crystal & space group & case & method & volume [Å³/atom] & measured \\
\hline
Ta2V3Ge & P63/mmc & - & r²SCAN & 14.9 & - \\
LaNiGa2 & Cmmm & - & r²SCAN & 19.7 & - \\
KInO2 & R-3m & - & r2SCAN+rVV10 & 14.3 & - \\
La31Sc & Pm-3m & - & r²SCAN & 37.8 & - \\
InNbS2 & P-6m2 & - & r2SCAN+rVV10 & 20.4 & - \\
HfIn31Sb32 & P-43m & - & r2SCAN+rVV10 & 34.7 & - \\
Y5S7 & C2/m & - & r²SCAN & 22.9 & - \\
ScI3 & P63/mmc & - & r2SCAN+rVV10 & 44.8 & - \\
Ra4SrAu2O8 & I4/mmm & - & r²SCAN & 18.2 & - \\
geikielite (magnesium titanium trioxide) & R-3 & - & r²SCAN & 10.2 & volume 10.25 Å³/atom (diffraction) \\
MgGeAs2 & I-42d & - & HSE06+D3 & 23.7 & - \\
CuZr4Te8 & F-43m & - & r²SCAN & 30.4 & - \\
Ba4In2Te2Se5 & P4/mbm & - & r2SCAN+rVV10 & 32.4 & - \\
TlPrTe4 & P4/nbm & - & r2SCANh & 35.3 & - \\
ZrTaS4 & P2/m & - & r2SCAN+rVV10 & 20.9 & - \\
Ca7Co6O19 & P1 & - & r²SCAN & 10.9 & - \\
ordered Zr0.5Ti1.5Sb & I4mm & - & r²SCAN & 19.8 & - \\
CaAs2O6 & P-31m & - & r2SCAN+rVV10 & 11.4 & - \\
Bi6RuO12 & P-1 & - & r²SCAN & 15.0 & - \\
orthorhombic heptachromium tricarbide & - & - & GGA-PBEsol & 9.1 & volume 9.63 Å³/atom (diffraction) \\
Ti2Nb2C3 & R-3m & no spin & r²SCAN & 12.0 & - \\
CdIn2GeN4 & I-42m & - & HSE06+D3 & 13.9 & - \\
Mo6Fe7 μ phase & - & - & GGA-PBEsol & 12.4 & - \\
Li3Mg5PbSb3 & R3m & - & r2SCAN+rVV10 & 24.7 & - \\